DFT results

## In<sub>3</sub>Sr(0001) surface (P6<sub>3</sub>/mmc), slab thickness = 5.0 Å
DFT (PBEsol) results
work function φ: 3.5 eV

## ZrGa<sub>3</sub>(100) surface (I4/mmm), slab thickness = 3.9 Å
vdW-DF-cx results
work function φ: 4.0 eV

## SnMgTiTe4 (R3m), sheet, 1 layer
rev-vdW-DF2 results
remark: doubtful
work function φ: 5.1 eV

## ZrPtSi<sub>2</sub>(010) surface (Pmc2<sub>1</sub>), slab thickness = 13.8 Å
DFT (PBEsol) results
work function φ: 3.1 eV

## CuPt-type PtAg(10-10) surface, slab thickness = 6.5 Å
DFT (PBE) results
work function φ: 5.0 eV

## PtCu<sub>3</sub>(010) surface (C2/m), slab thickness = 8.1 Å
DFT (PBEsol) results
work function φ: 4.7 eV

## C (Fmmm), sheet, 1 layer
DFT (r2SCAN) results
work function φ: 4.3 eV
experimental value: C (graphene, P63/mmc): work function 4.34 eV (monolayer, film)

## NbSnSeS<sub>3</sub> (Pm), freestanding sheet, 2 ML
DFT-LDA results
work function φ: 5.8 eV

## FeCo(11-20) surface (P-6m2), slab thickness = 4.8 Å
DFT (PBE) results
remark: doubtful
work function φ: 4.3 eV

## ScAu<sub>3</sub>(0001) surface (P6<sub>3</sub>/mmc), slab thickness = 7.2 Å
DFT (PBE) results
work function φ: 4.3 eV

## PtNiSi (I-4m2), (100) surface, 5.8 Å film
DFT (PBE) results
work function φ: 4.8 eV

## ordered W<sub>0.5</sub>Mo<sub>0.5</sub>Si<sub>2</sub>(100) surface (C2/m), slab thickness = 15.6 Å
DFT-LDA results
work function φ: 4.6 eV

## Bi, (11-20)-cut slab, around 12 angstroms thick, outermost bismuth swapped out for tin
DFT-LDA results
work function φ: 4.1 eV

## TiSnSSe<sub>3</sub> (Pm), freestanding sheet, 1L
rev-vdW-DF2 results
work function φ: 5.9 eV

## L12 WCo<sub>3</sub>(111) surface, slab thickness = 8.3 Å
DFT (PBE) results
work function φ: 5.1 eV

## VMoN<sub>2</sub>(10-10) surface (P-3m1), slab thickness = 9.6 Å
DFT (PBEsol) results
work function φ: 4.4 eV

## ordered In<sub>0.5</sub>Al<sub>0.5</sub>Sb(010) surface (Cm), slab thickness = 11.5 Å
DFT (PBE) results
work function φ: 4.3 eV

## AlB2-type CaGa<sub>2</sub>(11-20) surface, slab thickness = 6.5 Å
DFT (r2SCAN) results
work function φ: 4.0 eV

## tetragonal WSi2 (I4/mmm), (001) surface, 11.7 Å film
AM05 results
work function φ: 4.4 eV
experimental value: WSi2 (I4/mmm): work function 4.7 eV (approximate mid-value of reported values)

## ordered HfTe<sub>1.75</sub>S<sub>0.25</sub>, freestanding sheet
DFT (PBEsol) results
remark: doubtful
work function φ: 4.7 eV

## FeSe (P63/mmc), (11-20) surface, 5.6 Å film
DFT (PBEsol) results
work function φ: 4.8 eV
experimental value: FeSe (P4/nmm): work function 5.05 eV (on the (001) face, by laser photoemission, on a cleaved crystal)

## YIn3, (111) film, about 11 Å thick
DFT (PBE) results
work function φ: 3.9 eV

## TaVN<sub>2</sub>(11-20) surface (P-6m2), slab thickness = 5.7 Å
DFT (PBE) results
work function φ: 4.2 eV

## Ta<sub>2</sub>NbC<sub>3</sub>(10-10) surface (P-3m1), slab thickness = 8.2 Å
DFT (PBE) results
work function φ: 4.2 eV